* YCo5 (P6/mmm), -1.5% uniaxial strain along [0001]: DFT (PBEsol) electronic density of states near the Fermi level (within about 0.2 eV) 1.602 states/eV per atom, electron spin polarization in an energy window around E_F -74.80 %, maximum spin magnetic moment on a single atom 1.460 μ_B, total energy per atom referenced to zero strain 2.207 meV/atom, stress along the uniaxial loading direction (positive for tension) -3.320 GPa [measured: unstrained YCo5 (P6/mmm): ordered moment 1.72 μB (for Co, polarized neutron diffraction)]
* InGaAsCl (P3m1): r2SCAN meta-GGA electronic density of states near the Fermi level (within about 0.2 eV) 0.230 states/eV per atom
* FeNi3 (Pmmn, orthorhombic): r2SCAN+rVV10 electronic density of states near the Fermi level (within about 0.2 eV) 0.698 states/eV per atom, electron spin polarization in an energy window around E_F -61.11 %, maximum spin magnetic moment on a single atom 3.147 μ_B [measured: FeNi3 (Pm-3m): ordered moment 2.97 μB (for Fe, neutron diffraction)]
* Ti2TaVC4 (C2/m), -1.5% biaxial strain in the (001) plane: PW91 electronic density of states near the Fermi level (within about 0.2 eV) 0.361 states/eV per atom
* Pt2Ge (P6_3/mmc, hexagonal): SCAN electronic density of states near the Fermi level (within about 0.2 eV) 0.354 states/eV per atom
* C54 titanium digermanide (Fddd, orthorhombic), sheared by +3.6% between the [010] and [001] axes: DFT (PBE) electronic density of states near the Fermi level (within about 0.2 eV) 0.358 states/eV per atom
* ZnCo3N (Pm-3m, cubic): DFT (PBEsol) electronic density of states near the Fermi level (within about 0.2 eV) 0.965 states/eV per atom, electron spin polarization in an energy window around E_F -34.35 %, maximum spin magnetic moment on a single atom 0.968 μ_B
* SrMnO3 (Pm-3m), at 4.5 GPa: DFT (PBEsol) electronic density of states near the Fermi level (within about 0.2 eV) 0.412 states/eV per atom, electron spin polarization in an energy window around E_F 98.90 %, isotropic shear modulus μ (Hill approximation) 123.8 GPa, VRH-averaged elastic modulus E 310.0 GPa, elastic stiffness constant C11 370.1 GPa, elastic stiffness constant C12 127.6 GPa
* ordered W0.5Mo0.5Te2, freestanding sheet: DFT (PBEsol) (remark: doubtful) electronic density of states near the Fermi level (within about 0.2 eV) 0.185 states/eV per atom
* TaBiSe4 (Cm, monoclinic): DFT (PBE) electronic density of states near the Fermi level (within about 0.2 eV) 0.290 states/eV per atom
* Sn4Ge3C (P-43m, cubic), under uniaxial strain of +2.4% in the [111] direction: DFT (PBE) (remark: doubtful) electronic density of states near the Fermi level (within about 0.2 eV) 0.143 states/eV per atom
* Mg2Hf (Fd-3m, cubic): DFT (PBEsol) electronic density of states near the Fermi level (within about 0.2 eV) 1.610 states/eV per atom
* Ta4InAlC2 (P-6m2): r2SCAN meta-GGA electronic density of states near the Fermi level (within about 0.2 eV) 0.375 states/eV per atom
* VN (vanadium(III) nitride) (P6_3/mmc, hexagonal), biaxially strained by +1% in the (0001) plane: DFT (PBE) electronic density of states near the Fermi level (within about 0.2 eV) 0.417 states/eV per atom, total energy per atom referenced to zero strain 3.532 meV/atom, average in-plane normal stress (+ tensile, − compressive) 6.640 GPa
* AlIn4N3P2 (R3m, rhombohedral): LAK electronic density of states near the Fermi level (within about 0.2 eV) 0.068 states/eV per atom
* Ni8PI (P-4, tetragonal): DFT-LDA (remark: doubtful) electronic density of states near the Fermi level (within about 0.2 eV) 0.774 states/eV per atom